Computed values

compound & space group & system & method & remark & result & observed \\
\hline
WHfO$_4$ & Pc, #7 & - & DFT (r2SCAN) & doubtful: it includes the strain energy of another functional's geometry & formation energy referenced to the P21/c phases of HfO$_2$ and WO$_2$ 77.25 meV atom⁻¹ & - \\
epsilon-tantalum nitride & P$\bar{6}$2m, #189 & (10$\bar{1}$0) surface, 7.5 Å thick film & AM05 & doubtful: it includes the strain energy of another functional's geometry & γ$_{surf}$ 3.08 J m⁻² & - \\
HgCd$_2$SeTe$_2$ & P3m1, #156 & - & DFT (PBEsol) & - & G$_{Hill}$ 14.21 GPa; Young's modulus (Voigt–Reuss–Hill average) 38.54 GPa; C$_{11}$ 67.89 GPa; C$_{12}$ 35.41 GPa; C$_{13}$ 30.72 GPa & - \\
Al$_3$Ga$_2$P$_2$As$_3$ & Imm2, #44 & (100) surface, 4.0 Å thick film & TPSS & doubtful: it includes the strain energy of another functional's geometry & γ$_{surf}$ 0.58 J m⁻² & - \\
MoWS$_4$ & P$\bar{3}$m1, #164 & $\mathrm{Cr_{W}}$ center, 1 out of 6 & rVV10 & doubtful & calculated largest spacing between adjacent energy levels near the Fermi level 0.561 eV; calculated energy gap between occupied and unoccupied states 0.561 eV & undoped MoWS4 (alloy, P63/mmc): band gap = 1.4 eV (photoluminescence at ambient conditions) \\
ZnAlGa$_2$ & Cm, #8 & - & DFT (PBE) & - & near-Fermi-level density of states (DOS, window half-width ≈ 0.4 eV) 0.259 states/eV per atom; formation energy referenced to the Aem2 phases of GaAl and GaZn 0.358 meV atom⁻¹ & - \\
RuIr & R-3m & - & rev-vdW-DF2 & - & calculated bandgap energy 0.00 eV & - \\
zincblende gallium nitride & - & (110) surface, 9.7 Å thick film & vdW-DF-cx & - & calculated minimum direct energy gap 1.505 eV & bulk GaN (zincblende, F-43m): band gap = 3.3 eV (0 K, direct) \\
Al$_4$BAs$_4$Sb & P1, #1 & $\mathrm{Pb_{Al}}$ center (site 1 of 4), 1 out of 12 & DFT (PBE) & - & calculated energy gap between occupied and unoccupied states 0.000 eV & - \\
BAlAsSb & R3m, #160 & (11$\bar{2}$0) surface, 5.8 Å thick film & PBE+rVV10L & - & vacuum work function 4.95 eV & - \\
NaAg4Br5 & C2/m & (100) surface, 6.0 Å film & DFT (PBE) & - & ionization potential (IP) 5.89 eV & - \\
Bi2O2BrCl & Imma & - & DFT (r2SCAN) & doubtful: it includes the strain energy of another functional's geometry & formation energy referenced to the P4/nmm phases of BiOBr and BiOCl 4.636 meV atom⁻¹ & - \\
VIn$_2$PO$_8$ & Amm2, #38 & - & DFT-LDA & - & calculated bandgap energy 2.74 eV & - \\
Zn$_2$MgTe$_3$ & P3m1, #156 & (11$\bar{2}$0) surface, 6.7 Å thick film & vdW-DF-cx & - & conduction band minimum below the vacuum level 3.19 eV & - \\
BN & F-43m & (110) surface, 11.5 Å film & HSEsol & - & calculated minimum direct energy gap 4.374 eV & BN (hexagonal (layered), P63/mmc): smallest direct gap = 6.42 eV (film, 300 K, photocurrent excitation spectroscopy) \\
tin diselenide (SnSe$_2$) & Fd$\bar{3}$m, #227 & (001) surface, 8.3 Å thick film & DFT (PBE) & - & γ$_{surf}$ 0.21 J m⁻² & - \\
CaFe2PAs & I4mm & (100) surface, 7.8 Å film & DFT (r2SCAN) & doubtful & vacuum work function 4.20 eV & - \\
B1 silver bromide & - & neutral $\mathrm{Ag_{i}}$ center, supercell of 32 atoms, under silver-rich conditions & PET-MAD-S 1.6 (machine-learned potential) & - & energy of formation 1.37 eV & - \\
MoHf$_2$SiC$_4$ & P3m1, #156 & $\mathrm{N_{C}}$ center (next to 1 Hf and 3 Mo), 1 out of 16 & DFT (PBE) & doubtful: it includes the strain energy of another functional's geometry & substitution energy -1.77 eV & - \\
ScGaAlN3 & I4mm & (110) surface, 8.6 Å film & DFT-LDA & - & calculated bandgap energy 1.54 eV & - \\
SnPbSSe & R3m, #160 & (11$\bar{2}$0) surface, 6.3 Å thick film & PET-OMAD-S (machine-learned potential) & - & γ$_{surf}$ 0.52 J m⁻² & - \\
Al2CS & R3m & P substituting for S, 1 in 7 & mBJ & - & calculated largest spacing between adjacent energy levels near the Fermi level 1.888 eV; calculated energy gap between occupied and unoccupied states 0.000 eV & - \\
YNbO4 & P21 & (001) surface, 15.8 Å film & PBE0@PBE & - & calculated bandgap energy 4.51 eV & bulk YNbO4 (monoclinic fergusonite, C2/c): band gap = 4.56 eV (powder, 300 K, diffuse reflectance) \\
ZrSnS4 & P2/m & As substituting for S (next to 1 Sn and 2 Zr), 1 in 16 & DFT-LDA & doubtful: it includes the strain energy of another functional's geometry & substitution energy 2.11 eV & - \\
GaIn$_3$As$_3$P & Amm2, #38 & - & DFT (PBEsol) & - & bulk modulus B$_0$ 60 GPa & - \\
KO$_3$Cl & Pnma, #62 & (100) surface, 13.8 Å thick film & DFT (PBEsol) & - & ionization potential (IP) 6.53 eV & - \\
PdNiSi2 & Pmm2 & C substituting for Si (next to 2 Ni, 4 Pd and 4 Si), 25% C & DFT-LDA & - & near-Fermi-level density of states (DOS, window half-width ≈ 0.4 eV) 0.328 states/eV per atom & - \\
PbBi2SnO6 & R3 & La substituting for Bi (site 2 of 2), 1 in 8 & MACE-MPA-0 (machine-learned potential) & - & substitution energy -5.72 eV & - \\
PdPb2 & I4/mcm & (101) surface, 4.4 Å film & DFT-LDA & - & γ$_{surf}$ 0.79 J m⁻² & - \\
Ca3S2Se & P-6m2 & (11-20) surface, 4.0 Å film & DFT-LDA & doubtful: it includes the strain energy of another functional's geometry & γ$_{surf}$ 0.71 J m⁻² & - \\
BiSb$_3$S$_2$Te$_4$ & Cm, #8 & $\mathrm{In_{Sb}}$ center (site 3 of 3), 1 out of 9 & PBE+D3(BJ) & - & unit-cell edge length a 7.222 Å; cell length b 4.171 Å; c-axis lattice parameter 19.37 Å; mean distance between the dopant and its 3 nearest neighbours 2.625 Å; atomic volume change ΔΩ/Ω$_0$ -0.447 % & - \\
AlGaAs2 & I-4m2 & Ge substituting for As (next to 2 Al and 2 Ga), 1 in 16 & DFT (PBEsol) & doubtful & substitution energy 1.43 eV & - \\